Computed values

crystal & symmetry & system & method & remark & result & experiment \\
\hline
trigonal O9 Sr3 Ti2 Zr1 & No. 164 & (11$\bar{2}$0)-plane biaxial strain: +0.75% & rigid-ion Morse (force field) & - & energy relative to the unstrained structure 1.461 meV/atom; mean biaxial stress (tension positive) 2.400 GPa & - \\
wurtzite AlN & No. 186 & - & PBEsol & - & volume per atom 10.5 A^3/atom & volume 10.43 Å³/atom (diffraction) \\
TiO$_{2}$(B) & - & ε_[001] = +1.2%, uniaxial & PBE & - & volume per atom 12.3 A^3/atom & unstrained TiO2 (P42/mnm): volume 10.39 Å³/atom (300 K, diffraction) \\
trigonal C1 Ge2 Si3 & No. 156 & (0001)-plane biaxial strain: -4.5% & PBEsol & - & a-axis length 3.479 Å; cell length c 9.365 Å; D$_{calc}$ 4.087 g cm⁻³; mean nearest-neighbor separation 2.125 Å; minimum first-shell coordination distance d$_{min}$ of Ge 2.288 Å; longest Ge bond length in the first coordination shell 2.389 Å & - \\
Mo2 S1 Se3 & - & atomically thin sheet, ε$_{biax}$ = +1.5% in plane & r²SCAN & - & hole effective mass (harmonic mean over directions) 2.534 m_e; energy relative to the unstrained structure 6.136 meV/atom; average in-plane stress (tensile positive) 2.167 N/m & - \\
monoclinic In1 N4 Sc3 & No. 12 & C2/m ordered phase, 42% dissimilar pairs & r²SCAN & - & D$_{calc}$ 5.384 g cm⁻³; mean nearest-neighbor separation 2.244 Å; a-axis length 10.19 Å; lattice parameter b 4.548 Å; cell length c 9.088 Å; interaxial angle β in the conventional cell 116.5 deg & - \\
LiLaAu4Ge4 & P4mm & - & PBEsol & - & average DOS within approximately ±0.2 eV of the Fermi level 0.423 states/eV per atom & - \\
ZrZn3 & I4/mmm & - & PBEsol & - & volume per atom 15.9 A^3/atom & - \\
tetragonal I6 Pb2 Rb1 Tl1 & No. 123 & - & PBEsol & - & minimum optical phonon frequency ω$_{min}$ at the Γ point (imaginary modes negative) -38.53 cm-1 & - \\
B2 FeCo & Pm-3m & - & r²SCAN & - & magnetic moment per atom 2.41 Bohr magnetons per atom & net moment 2.42 μB/atom (at room temperature, by vibrating sample magnetometry, on an annealed powder) \\
Hf1 Se3 Te1 Zr1 & - & atomically thin sheet, ε$_{biax}$ = +0.5% in plane & RPBE & doubtful & vacuum work function 4.77 eV & - \\
orthorhombic Nb1 O4 V1 & No. 65 & (100)-plane biaxial strain: +1% & PBE & - & volume per atom 11.3 A^3/atom & - \\
trigonal Cu2 Ga1 In1 O4 & No. 164 & - & MACE-MPA-0 (machine-learned potential) & without LO-TO splitting & highest optical phonon frequency at Γ 658 cm-1 & - \\
In & Im-3m & - & PBE & - & volume per atom 27.9 A^3/atom & In (I4/mmm): volume 26.02 Å³/atom (diffraction) \\
orthorhombic FeS$_{2}$ & - & - & PBEsol & - & G$_{VRH}$ 138.9 GPa; Hill-averaged Young's modulus 329.1 GPa; Poisson's ratio from the Hill-averaged bulk and shear moduli 0.184; v$_{L}$ (polycrystal) 8.388 km/s; speed of sound (shear waves, polycrystal) 5.218 km/s & FeS2 (pyrite, Pa-3): shear modulus 125.7 GPa (298 K, isotropic average), Young's modulus 286.8 GPa (298 K, average value), Poisson's ratio 0.15 (isotropic polycrystalline average), longitudinal speed of sound 8.4 km/s, transverse speed of sound 5.45 km/s \\
α-ZrSi & - & (010)-plane biaxial strain: -0.75% & PBE & - & volume per atom 17.6 A^3/atom & unstrained ZrSi (Pnma): volume 17.41 Å³/atom (diffraction) \\